{"compound": "Zr2LaKO6", "space_group": "I-42m, tetragonal", "system": "+2.4% biaxial strain parallel to (001)", "method": "r2SCAN+rVV10", "hole effective mass (harmonic mean over directions) [mₑ]": 1.388}
{"compound": "GeSb2S4", "space_group": "I-4m2, tetragonal", "method": "PW91", "atomic volume [Å^3/atom]": 24.0}
{"compound": "VTi2Hf2N5", "space_group": "C2/m, monoclinic", "method": "DFT-r2SCAN", "density of states within about 0.2 eV of the Fermi energy [states/eV per atom]": 0.342}
{"compound": "WTa2CN2", "space_group": "Amm2, orthorhombic", "system": "+1.6% biaxial strain parallel to (100)", "method": "DFT-PBE", "density of states within about 0.2 eV of the Fermi energy [states/eV per atom]": 0.059, "strain energy [meV atom⁻¹]": 13.34, "mean in-plane stress (negative in compression) [GPa]": 11.99}
{"compound": "Ti2NBr", "space_group": "P-6m2, hexagonal", "method": "PET-OMAD-S (machine-learned potential)", "ΔHf [eV/atom]": -1.06}
{"compound": "Al4P3As", "space_group": "R3m, rhombohedral", "system": "+4.5% [0001]/[11-20] shear strain", "method": "HSEsol", "calculated band-gap energy [eV]": 1.79}
{"compound": "Co2RuSi", "space_group": "Fm-3m", "system": "on the lattice of Co2FeSi", "method": "DFT (LDA)", "density of states within about 0.2 eV of the Fermi energy [states/eV per atom]": 1.569, "average electron speed at the Fermi level [10⁵ m/s]": 1.650, "degree of spin polarisation around EF [%]": -58.44, "maximum local spin moment [μ_B]": 0.944}
{"compound": "CoIr2Ru", "space_group": "C2/m, monoclinic", "system": "-0.8% biaxial strain parallel to (001)", "method": "MACE-MPA-0 (machine-learned potential)", "atomic volume [Å^3/atom]": 13.5}
{"compound": "orthorhombic NiGe", "space_group": "Pnma", "system": "+0.75% biaxial strain in the (001) plane", "method": "DFT-PBE", "atomic volume [Å^3/atom]": 13.8, "lab value": "unstrained NiGe (Pnma): volume = 13.40 Å³/atom (diffraction)"}
{"compound": "MoWTa2S8", "space_group": "Cm, monoclinic", "system": "+4.5% [010]/[100] shear strain", "method": "PBE+D3(BJ)", "mean nearest-neighbor separation [Å]": 2.418, "minimum distance from W to its nearest neighbors [Å]": 2.415, "maximum distance from W to its first-shell neighbors [Å]": 2.426}
{"compound": "β-SnS", "space_group": "Cmcm", "system": "-1.5% biaxial strain in the (100) plane, other dimensions held", "method": "DFT-PBE", "strain energy [meV atom⁻¹]": 2.985, "mean in-plane stress (negative in compression) [GPa]": -1.083}
{"compound": "HgO", "space_group": "P3221", "system": "-0.75% uniaxial strain along [1-100]", "method": "r2SCAN+D3(BJ)-ATM", "remark": "without LO-TO splitting", "highest phonon wavenumber at q = 0 (without LO–TO splitting) [cm-1]": 595}
{"compound": "AlAgCo", "space_group": "P3m1, trigonal", "method": "PET-OMat-S (machine-learned potential)", "Voigt–Reuss–Hill shear modulus [GPa]": 40.33, "E_VRH [GPa]": 107.9, "elastic constant C11 [GPa]": 175.7, "elastic constant C12 [GPa]": 90.29, "elastic constant C13 [GPa]": 65.97, "elastic constant C33 [GPa]": 198.0}
{"compound": "NiPdGe2", "space_group": "P21/m, monoclinic", "system": "-1% biaxial strain parallel to (001)", "method": "DFT-PBE", "maximum distance from Ni to its first-shell neighbors [Å]": 2.960, "perpendicular strain ε⊥ along the (001) normal [%]": 1.257}
{"compound": "Mn5Mo6Nb4", "space_group": "P42/mnm, tetragonal", "method": "DFT-PBE", "unit-cell edge length a [Å]": 9.499, "c [Å]": 4.947}
{"compound": "Ni2PtCoFe6", "space_group": "P4mm, tetragonal", "method": "MACE-MPA-0 (machine-learned potential)", "ΔHf [eV/atom]": -0.03}